Within r2SCAN50, Be2Zn3S2Se3 (R3m) is found to have a V/N of 19.2 Å3/atom.
Rh10NiPt (I4/mmm, No. 139) was studied in DFT-PBEsol, where its V/N equals 13.4 Å3/atom.
ZrAgGe2 (P4/nmm) was studied in r2SCAN+D3(BJ)+SOC, where its V/N equals 17.7 Å3/atom.
Within r2SCAN+SOC, HfPtGa (P-6m2, No. 187) is found to have a V/N of 17.0 Å3/atom.
Pb4Cd2Se3S3 (C2, No. 5) was studied in DFT-PBEsol (remark: doubtful: it relaxed to a cell whose proportions differ from the given one's by over 8%), where its V/N equals 25.0 Å3/atom.
Within PET-OMAD-S (machine-learned potential), cubic antiperovskite Sr3PbO is found to have a V/N of 26.8 Å3/atom. Measurements on it find a volume of 27.32 Å³/atom (diffraction).
PbSnSSe (P2/m, No. 10) was studied in GAM, where its V/N equals 29.7 Å3/atom.
Within DFT-PBEsol, V4N3 (I4/mmm, No. 139) is found to have a V/N of 9.2 Å3/atom.
Within PET-OMAD-S (machine-learned potential), WPt2 (Immm, No. 71) (at 8 GPa) is found to have a V/N of 14.6 Å3/atom.
Within SevenNet-0 (machine-learned potential), Sr3InPO3 (P63/mmc) is found to have a V/N of 25.2 Å3/atom.
Within hybrid DFT (HSE06), HfZrGe (P4/nmm, No. 129) is found to have a V/N of 19.9 Å3/atom.
Within DFT-PBEsol, ordered ZrTe0.75Se0.25 (C2, No. 5) is found to have a V/N of 22.5 Å3/atom.
Within DFT-PBEsol, Rb2Sc2F4Br3Cl (I4mm, No. 107) (under biaxial strain of -3% in the (001) plane) is found to have a V/N of 23.2 Å3/atom.
LaAgAu2 (I4/mmm, No. 139) was studied in DFT-PBEsol, where its V/N equals 21.6 Å3/atom.
monoclinic InTaO4 was studied in r2SCAN+SOC, where its V/N equals 12.1 Å3/atom. As measured, it has a volume of 11.98 Å³/atom (diffraction).
Sr2Au3Si (Pmm2) was studied in hybrid DFT (HSE06), where its V/N equals 25.0 Å3/atom.
Within DFT (r2SCAN), Sr3LaFe4C4 (I4mm, No. 107) is found to have a V/N of 17.9 Å3/atom.
Within r2SCAN+rVV10, HfZrRh2As2 (P-4m2, No. 115) is found to have a V/N of 18.4 Å3/atom.
LiNbO2 (P6_3/mmc, No. 194) (under biaxial strain of -1% in the (10-10) plane) was studied in hybrid DFT (HSE06), where its V/N equals 9.3 Å3/atom. As measured, unstrained LiNbO2 (P63/mmc) has a volume of 9.66 Å³/atom (diffraction).
CaSnO3 (R-3) was studied in MACE-MPA-0 (machine-learned potential), where its V/N equals 13.9 Å3/atom. When CaSnO3 (R-3) is measured, the volume is 13.29 Å³/atom (diffraction).
HfIr2In (P4/mmm) was studied in rMS-RPBEl, where its V/N equals 16.8 Å3/atom.
ordered Cs1.5K0.5S (P-4m2, No. 115) was studied in SCAN+rVV10, where its V/N equals 41.7 Å3/atom.
Within DFT-PBEsol, CdZn4S4Te (R3m, No. 160) is found to have a V/N of 21.9 Å3/atom.
Within PET-MAD-S 1.6 (machine-learned potential), PtAu (P4/mmm, No. 123) (superlattice period 1 + 1) is found to have a V/N of 16.5 Å3/atom.